Simulation summary

revTPSS run on magnesium orthostannate [Pbam], (100) slab, 7.8 Å film finished: calculated Eg^dir = 2.106 eV
PBE+D3(BJ) run on ordered W0.5Mo0.5Te2 [Cm], atomically thin sheet, 4 layers finished: calculated Eg^dir = 0.860 eV
HSE06@PBE run on ordered KCl0.5Br0.5 [P4/mmm] finished: calculated Eg^dir = 5.757 eV
PBE+D3(BJ) run on ordered Hf0.5Ti0.5NCl [Pmm2], atomically thin sheet, 2 layers finished: calculated Eg^dir = 0.342 eV
DFT-PBE run on calcium chromate(VI) [I41/amd], (110) slab, 5.2 Å film (remark: doubtful) finished: calculated Eg^dir = 2.551 eV
rSCAN run on hexagonal lanthanum sesquioxide [P-3m1] finished: calculated Eg^dir = 4.330 eV; vs measured: La2O3 (C-form, Ia-3): optical gap 5.6 eV (film, onset of strong absorption, UV absorption edge)
DFT-PBEsol run on t-hafnium(IV) oxide, (101) slab, 11.9 Å film finished: calculated Eg^dir = 4.218 eV; vs measured: bulk HfO2 (phase not stated): smallest direct gap 5.9 eV
PBE+D3 run on PbSn3O8 [Cmmm], (100) slab, 6.8 Å film finished: calculated Eg^dir = 0.994 eV
HSE06@PBE run on ordered In0.25Al0.75N [Cm], (010) slab, 4.8 Å film finished: calculated Eg^dir = 2.325 eV
HSE06@PBE run on K2Au2GeSe4, (010) slab, about 10 Å thick (on the ordered crystal's own axes) finished: calculated Eg^dir = 2.308 eV
DFT-PBEsol run on monoclinic Ba2BiTaO6, (010) slab, 6.0 Å film finished: calculated Eg^dir = 2.985 eV; vs measured: Ba2BiTaO6 (R-3): band gap 3.2 eV (film, 40 nm, optical absorption)
HSE03 run on BiSbTe3 [C2/m], atomically thin sheet, 1 layer finished: calculated Eg^dir = 1.258 eV
DFT (r2SCAN) run on cesium silicofluoride [Fm-3m] finished: calculated Eg^dir = 8.093 eV
PBE+D3(BJ) run on InAl2P3 [P3m1] finished: calculated Eg^dir = 1.937 eV
DFT-PBE run on RbLaCl4 [R-3m], (11-20) slab, 10.2 Å film finished: calculated Eg^dir = 3.926 eV
HSE06@PBE run on ZrPtSi [F-43m] finished: calculated Eg^dir = 2.392 eV
HSE06@PBE run on rock salt strontium monosulfide [Fm-3m] finished: calculated Eg^dir = 4.062 eV; vs measured: smallest direct gap 4.83 eV (NaCl type, single crystal, 2 K, direct gap at X point)
r2SCAN+rVV10 run on epsilon-indium(II) selenide, atomically thin sheet, 3 layers finished: calculated Eg^dir = 1.193 eV; vs measured: InSe (P-6m2): optical gap 1.9 eV (film, 2 layers, 300 K, photoluminescence)
hybrid DFT (HSE06) run on scandium orthotantalate [P-1] finished: calculated Eg^dir = 5.134 eV
optB88-vdW run on 3C-carborundum [F-43m], (110) slab, 12.3 Å film, hydrogen-capped finished: calculated Eg^dir = 1.991 eV; vs measured: bulk SiC (3C, F-43m): smallest direct gap 6.0 eV (298 K)
PW91 run on beta-zinc pyrovanadate [C2/m], (110) slab, 15.1 Å film finished: calculated Eg^dir = 2.340 eV
DFT-PBE run on ordered PbSn2Se1.5Te1.5 [P2/m], (110) slab, 7.6 Å film finished: calculated Eg^dir = 0.673 eV
vdW-DF run on ordered GeS0.5Se0.5 [Pmc21] finished: calculated Eg^dir = 1.199 eV; vs measured: GeS0.5Se0.5 (alloy, Pnma): smallest direct gap 1.38 eV (polarised absorption and photoreflectance)
hybrid DFT (HSE06) run on ordered Mg0.5Cd0.25Zn0.25O [P3m1] finished: calculated Eg^dir = 2.374 eV
PBE0+D3(BJ) run on diindium trioxide [C2/m] finished: calculated Eg^dir = 2.954 eV; vs measured: In2O3 (Ia-3): band gap 2.7 eV
DFT-PBEsol run on rutile germanium(IV) oxide, (110) slab, 12.5 Å film finished: calculated Eg^dir = 1.524 eV; vs measured: bulk GeO2 (rutile, P42/mnm): band gap 4.68 eV
PBE0@PBE run on Cs3BrI2 [Cmmm], (100) slab, 6.3 Å film finished: calculated Eg^dir = 5.035 eV
DFT-PBE run on ordered InP0.5As0.5 [R3m], (11-20) slab, 4.3 Å film finished: calculated Eg^dir = 1.671 eV
DFT-PBE run on LiPS3 [C2/m], (110) slab, 22.5 Å film finished: calculated Eg^dir = 1.988 eV
DFT-PBEsol run on beta-gallium sesquioxide [C2/m], (001) slab, 11.3 Å film finished: calculated Eg^dir = 1.169 eV; vs measured: bulk Ga2O3 (β, C2/m): smallest direct gap 4.9 eV (ARPES)
DFT (LDA) run on CdI2-type hafnium(IV) selenide finished: calculated Eg^dir = 1.221 eV; vs measured: smallest direct gap 2.02 eV (1T, reflectivity)
DFT (LDA) run on ordered Ge0.5Si0.5O2 [Cmmm] finished: calculated Eg^dir = 3.009 eV